r²SCAN+rVV10 run on PtSn2Bi2Se2 (space group C2/m) finished: calculated band gap with SOC = 0.00 eV
r2SCAN meta-GGA run on Ba8HfTi7O24 (space group I4mm) finished: calculated band gap with SOC = 2.25 eV
HSE06 hybrid DFT run on Cu2Cd0.4Zn0.6GeTe4 (space group I-42m), random alloy finished: calculated band gap with SOC = 0.35 eV, calculated min. direct gap = 0.61 eV, calculated Eg bowing factor = 0.04 eV
HSE06 hybrid DFT run on MgxZn1−xSiAs2 (x = 0.367) (space group I-42d), random-alloy phase finished: calculated band gap with SOC = 1.75 eV, calculated Eg bowing factor = -0.08 eV
HSE06 hybrid DFT run on Cu2ZnSi0.667Ge0.333Te4 (space group I-42m), random-alloy phase finished: calculated band gap with SOC = 0.60 eV, calculated min. direct gap = 0.88 eV, calculated Eg bowing factor = 0.31 eV
HSE06 hybrid DFT run on Ba0.762Pb0.238TiO3 (space group P4mm), random alloy finished: calculated band gap with SOC = 3.51 eV, calculated min. direct gap = 4.11 eV, calculated Eg bowing factor = -0.22 eV
HSE06 hybrid DFT run on ScxY1−xVO4 (x = 0.625) (space group I4_1/amd), random-alloy phase finished: calculated band gap with SOC = 4.26 eV, calculated Eg bowing factor = 0.13 eV
r²SCAN+rVV10 run on BaSn2As2 (space group R-3m) finished: calculated band gap with SOC = 0.05 eV
HSE06 hybrid DFT run on (GaxAl1−x)2O3 (x = 0.75) (space group C2/m), random-alloy phase finished: calculated band gap with SOC = 4.63 eV, calculated min. direct gap = 4.73 eV, calculated Eg bowing factor = 0.78 eV [expt.: Ga1.5Al0.5O3 (alloy, monoclinic beta, C2/m): band gap 5.15 eV (film, XPS energy loss onset)]
HSE06 hybrid DFT run on AgGa(Te1−xSx)2 (x = 0.625) (space group I-42d), random-alloy phase finished: calculated band gap with SOC = 1.40 eV
HSE06 hybrid DFT run on In2Se2.778O0.222 (space group P6_1), random-alloy phase finished: calculated band gap with SOC = 1.75 eV
r2SCAN meta-GGA run on PuRh3B2 (space group P6/mmm) finished: calculated band gap with SOC = 0.00 eV
HSE06 hybrid DFT run on (YxIn1−x)2O3 (x = 0.896) (space group Ia-3), random-alloy phase finished: calculated band gap with SOC = 4.98 eV, calculated min. direct gap = 5.12 eV, calculated Eg bowing factor = 4.20 eV
HSE06 hybrid DFT run on MgSi0.375Ge0.625P2 (space group I-42d), random alloy finished: calculated band gap with SOC = 2.05 eV, calculated Eg bowing factor = 0.06 eV
HSE06 hybrid DFT run on Ag1.875Cu1.125PS4 (space group Pmn2_1), random-alloy phase finished: calculated band gap with SOC = 2.30 eV, calculated Eg bowing factor = -0.11 eV
HSE06 hybrid DFT run on CuAlxGa1−xS2 (x = 0.25) (space group I-42d), random-alloy phase finished: calculated band gap with SOC = 2.33 eV, calculated Eg bowing factor = 0.31 eV